{"formula": "GaAlB2N4", "sg": "Cm", "case": "-2% biaxial strain in the (100) plane", "xc": "r²SCAN", "atomic volume [A^3/atom]": 8.1}
{"formula": "Sr₂ScTaO₆", "sg": "C2/c, #15", "case": "ε_biax = +1% in the (001) plane", "xc": "MACE-MPA-0 (machine-learned potential)", "atomic volume [A^3/atom]": 13.7}
{"formula": "SnSi3", "sg": "R3m", "case": "+4.5% biaxial strain in the (0001) plane", "xc": "LDA", "atomic volume [A^3/atom]": 24.7}
{"formula": "2H-GaAs", "lab value": "GaAs (F-43m): volume = 22.59 Å³/atom (diffraction)", "xc": "MACE-MPA-0 (machine-learned potential)", "atomic volume [A^3/atom]": 23.7}
{"formula": "ZrCu3O4", "sg": "P2/m", "case": "at 1.5 GPa", "xc": "r²SCAN", "atomic volume [A^3/atom]": 12.5}
{"formula": "Sr₄As₂O", "sg": "I4/mmm, #139", "case": "uniaxial strain ε = +3% along [110]", "xc": "revPBE", "atomic volume [A^3/atom]": 29.3}
{"formula": "NiTa2", "sg": "Fm-3m", "case": "+1.6% uniaxial strain along [001]", "lab value": "unstrained NiTa2 (I4/mcm): volume = 15.55 Å³/atom (diffraction)", "xc": "EAM (force field)", "atomic volume [A^3/atom]": 16.6}
{"formula": "SnO₂", "sg": "P3₂21, #154", "lab value": "SnO2 (P42/mnm): volume = 11.91 Å³/atom (diffraction)", "xc": "PBEsol", "atomic volume [A^3/atom]": 16.4}
{"formula": "ferroelectric orthorhombic HfO₂", "case": "ε_biax = -3.6% in the (001) plane", "lab value": "unstrained HfO2 (P21/c): volume = 11.53 Å³/atom (diffraction)", "xc": "RPBE", "atomic volume [A^3/atom]": 10.9}
{"formula": "chalcopyrite CuInS₂", "sg": "I4̄2d, #122", "case": "uniaxial strain ε = +1.5% along [110]", "lab value": "unstrained CuInS2 (I-42d): volume = 21.04 Å³/atom (diffraction)", "xc": "CHGNet 0.3.0 (machine-learned potential)", "atomic volume [A^3/atom]": 21.7}
{"formula": "InAlP₂", "sg": "P3m1, #156", "xc": "PBE", "atomic volume [A^3/atom]": 23.5}
{"formula": "FeCo7", "sg": "Fmmm", "xc": "PBE", "atomic volume [A^3/atom]": 11.0}
{"formula": "RhCu₃", "sg": "Cmme, #67", "case": "under 2 GPa pressure", "xc": "BLYP", "atomic volume [A^3/atom]": 13.3}
{"formula": "MgCd₇O₈", "sg": "P3m1, #156", "xc": "PBE", "atomic volume [A^3/atom]": 16.5}
{"formula": "spinel CuTi₂S₄", "case": "ε_biax = -1% in the (001) plane", "lab value": "unstrained CuTi2S4 (Fd-3m): volume = 17.89 Å³/atom (293 K, diffraction)", "xc": "LDA", "atomic volume [A^3/atom]": 16.6}
{"formula": "SiGe₃", "sg": "P3m1, #156", "case": "ε_biax = +0.75% in the (0001) plane", "xc": "GFN1-xTB (tight binding)", "atomic volume [A^3/atom]": 24.0}
{"formula": "W₂MoN₃", "sg": "Amm2, #38", "xc": "PET-OMAD-S (machine-learned potential)", "atomic volume [A^3/atom]": 10.0}
{"formula": "PbSnF4", "sg": "C2221", "case": "started as C2221 (form 1)", "xc": "rev-vdW-DF2", "atomic volume [A^3/atom]": 17.7}
{"formula": "AlGaSe₃", "sg": "R32, #155", "xc": "PBEsol", "atomic volume [A^3/atom]": 20.8}
{"formula": "Mn₃Ge", "sg": "Pm3̄n, #223", "case": "uniaxial strain ε = +1% along [001]", "xc": "PBEsol", "atomic volume [A^3/atom]": 11.2}
{"formula": "SnGeSi2O8", "sg": "Imm2", "case": "-2% biaxial strain in the (010) plane", "xc": "rigid-ion Morse (force field)", "atomic volume [A^3/atom]": 9.3}
{"formula": "WCo₃PtNi₃", "sg": "P4̄m2, #115", "case": "uniaxial strain ε = +2% along [110]", "xc": "PBEsol", "atomic volume [A^3/atom]": 11.6}
{"formula": "LiCaN", "sg": "Pnma, #62", "case": "ε_biax = -1% in the (001) plane", "xc": "vdW-DF", "atomic volume [A^3/atom]": 14.7}
{"formula": "ThAu₂Ge₂", "sg": "P4/nmm, #129", "xc": "r2SCAN+SOC", "atomic volume [A^3/atom]": 20.5}